First-principles data

Within r2SCAN+U, Ba4FeNbO8 [P21/c] is found to have a bulk modulus of 80 GPa.
the Mn-Ga compound Mn5Ga [Cmmm] was studied in DFT-r2SCAN, where its μ_0M (r2SCAN) equals 0.00 T.
Sc3ZnN (scandium zinc nitride) [Imma] was studied in DFT-r2SCAN, where its density equals 4.25 g/cc, its energy relative to the most stable decomposition products equals -54 meV per atom, its atomisation energy per atom equals 4.78 eV per atom and its density of states at the Fermi level equals 0.11 per eV per atom.
AgZnGaTe3 (silver zinc gallium telluride) [Cm] was studied in DFT-r2SCAN, where its shear modulus μ equals 20 GPa and its Young's modulus E equals 52 GPa.
The (113) surface plane of Fe-Ni compound Fe3Ni8 [C2/m] was studied in DFT-r2SCAN, where its surface energy γ equals 2.21 J/m².
Within DFT-PBEsol, CaNi5 [P6/mmm] is found to have a heat of formation of -0.09 eV per atom.
Y3AlN2 (yttrium aluminum nitride) [P6_3/mmc] was studied in DFT-r2SCAN, where its magnetization M equals 0.00 Bohr magnetons per atom.
Be2TeSe [I-42d] was studied in r2SCAN+rVV10, where its shear modulus μ equals 49 GPa and its Young's modulus E equals 120 GPa.
Within rev-vdW-DF2, TlOH·H2O [Cmc2_1] is found to have a heat of formation of -0.94 eV per atom.
InAsTe3 [P2_1/m] was studied in r2SCANh, where its volume per atom equals 31.1 Å³ per atom.
Within DFT-r2SCAN, ZrCa3Si2O9 [P2_1/c] is found to have a volume per atom of 13.0 Å³ per atom. In the lab, it shows a volume of 13.05 Å³/atom (diffraction).
Within DFT-r2SCAN, the Zr-Co compound Zr3Co [Cmcm] is found to have a bulk modulus of 99 GPa.